First-principles data

Cu3CoMg4 (#123)
functional: hybrid DFT (HSE06)
calculated band gap: 0.0 eV

Hg3CdS2Se2 (Cmm2)
functional: HLE17
calculated band gap: 0.4 eV

PtTi3S6Se2 (#156), on the lattice of Sn3PtS6Se2
functional: HLE17
calculated band gap: 0.2 eV

CuZr2AsP (#156), at 10 GPa
functional: hybrid DFT (HSE06)
calculated band gap: 0.0 eV

ditantalum boride (#140), +1.5% biaxial strain in the (001) plane
functional: DFT (PBEsol)
calculated band gap: 0.0 eV
measured: unstrained Ta2B (C16 (Al2Cu type), I4/mcm): band gap 0 eV (a metal, no gap)

TaAlPb2O6 (#225)
functional: DD-r2SCANH
calculated band gap: 4.2 eV

Zr3Ni4Ge2Si2 (Immm), +3% biaxial strain in the (010) plane, other dimensions held
functional: HISS
calculated band gap: 0.0 eV

ordered HgSe0.75S0.25 (#8)
functional: r2SCAN+D4
calculated band gap: 1.3 eV

CuRu3Y2 (#166)
functional: DFT-LDA
calculated band gap: 0.0 eV

GaHgCl4 (#2), +2.4% uniaxial strain along [100]
functional: HSE06+D3
calculated band gap: 4.0 eV

BeCa3Ge6 (#6)
functional: r2SCAN+SOC
calculated band gap: 0.0 eV

Ga2Al2InSb5 (#9)
functional: hybrid DFT (HSE06)
calculated band gap: 1.1 eV

C8H2F4S4 (#12), at 4.5 GPa
functional: HSE06+D3
calculated band gap: 2.7 eV

In3GaAs4 (I4/mmm), at 1 GPa
functional: hybrid DFT (HSE06)
calculated band gap: 0.0 eV
measured: In0.75Ga0.25As (alloy, F-43m) at ambient pressure: band gap 0.57 eV (12 K, band-to-band photoluminescence peak)

SrCsCO3F (#187), -3% biaxial strain in the (11-20) plane, other dimensions held
functional: DD-PBE0
calculated band gap: 8.3 eV

GaMn7 (#139)
functional: rMS-RPBEl
calculated band gap: 0.0 eV

Zn2Rh3As (#164)
functional: WC
calculated band gap: 0.0 eV

Ga7InSe7S (#156), +1% biaxial strain in the (0001) plane
functional: MS2
calculated band gap: 1.1 eV

NbTaCa4O9 (#158)
functional: hybrid DFT (HSE06)
calculated band gap: 5.7 eV

calcium nickel nitride (#131)
functional: optB86b-vdW
calculated band gap: 0.0 eV

GaCoRhTi (#216)
functional: DFT (r2SCAN)
remark: not the ground state
calculated band gap: 0.0 eV

Al3FeSc4 (#123), +2.4% biaxial strain in the (001) plane, other dimensions held
functional: DFT (PBEsol)
calculated band gap: 0.0 eV

SnCa6SiO2 (#123), -1.2% biaxial strain in the (110) plane
functional: DFT (PBEsol)
calculated band gap: 0.0 eV

AgSbSe (#62), -1.6% uniaxial strain along [001]
functional: optB88-vdW
calculated band gap: 0.0 eV

CdMnTi2C (#123)
functional: HSE12s
calculated band gap: 0.0 eV

Zn4Te2SSe (#8)
functional: sX-LDA
calculated band gap: 1.7 eV

Zn2Sb2O7 (#12), +2.4% uniaxial strain along [001]
functional: DFT (PBEsol)
calculated band gap: 1.4 eV

InTi2N MAX phase, -1.5% biaxial strain in the (0001) plane
functional: TPSS
calculated band gap: 0.0 eV
measured: unstrained InTi2N (Cr2AlC type, P63/mmc): band gap 0 eV (a metal, no gap)

In2Hf2C (#166), +1.5% biaxial strain in the (0001) plane
functional: hybrid DFT (HSE06)
calculated band gap: 0.0 eV

Sn4CuPd2Ni (#12), +2.4% uniaxial strain along [001]
functional: hybrid DFT (HSE06)
calculated band gap: 0.0 eV

AlB3As4 (#160)
functional: DFT-LDA
calculated band gap: 0.2 eV

Ag5F4I (I4/m)
functional: MS-PBEl
calculated band gap: 0.4 eV